PBEsol run on orthorhombic titanium(II) selenide (TiSe) in Pnma, under uniaxial strain of +0.8% in the [001] direction finished: cell volume per atom = 16.9 Å³/atom [measured: unstrained TiSe (Pnma): volume = 17.56 Å³/atom (diffraction)]